First-principles data

1. Cu4ZrS4 (I-42m), +0.8% biaxial strain in the (110) plane: HISS calculated smallest direct gap 3.351 eV
2. ordered Cs0.5Li0.5H2N (Pm): HSE06 calculated smallest direct gap 3.672 eV
3. zinc metagermanate (Amm2), ε_[010] = +2.4%, uniaxial: HSE06 calculated smallest direct gap 3.351 eV
4. γ-InSe (R3m), -1% biaxial strain in the (0001) plane: r2SCAN+D3(BJ) calculated smallest direct gap 1.021 eV; vs experimental value: unstrained InSe (rhombohedral, R3m): smallest direct gap = 1.35 eV
5. ordered In0.5Al0.5S (C2/c), in the unit cell of InAlSe2: r2SCANh calculated smallest direct gap 1.554 eV
6. LiZn2InO4 (I-42m): HSE06 calculated smallest direct gap 2.670 eV
7. cadmium silicon phosphide (I-42d), (100)-plane biaxial strain: +1%: mTASK calculated smallest direct gap 2.429 eV; vs experimental value: unstrained CdSiP2 (chalcopyrite, I-42d): smallest direct gap = 2.71 eV (90 K, thermoreflectance)
8. ScCuS2 (R3m): DD-PBE0+SOC calculated smallest direct gap 2.225 eV; vs experimental value: ScCuS2 (P3m1): smallest direct gap = 2.3 eV (optical absorption)
9. PbMg4SeTe4 (I4/mmm), at 6 GPa: PBEsol calculated smallest direct gap 0.765 eV
10. ordered Sc0.5In0.5N (R3m): AM05 calculated smallest direct gap 1.359 eV
11. AlB4N5 (I-4m2), ε_[110] = +1%, uniaxial: HSE06 calculated smallest direct gap 5.038 eV
12. AlBAs2 (R3m), external pressure of 15 GPa: r²SCAN calculated smallest direct gap 1.132 eV
13. B3 beryllium selenide: r2SCAN+rVV10 calculated smallest direct gap 5.019 eV; vs experimental value: smallest direct gap = 5.5 eV (zincblende, direct gap at zone centre)
14. SrMgSbH (P3m1): PBEsol calculated smallest direct gap 2.054 eV
15. LuLiSTe (R-3m): HSE06 calculated smallest direct gap 3.507 eV
16. Ca2MgO3 (P-3m1): GW (G₀W₀@r2SCAN) calculated smallest direct gap 6.630 eV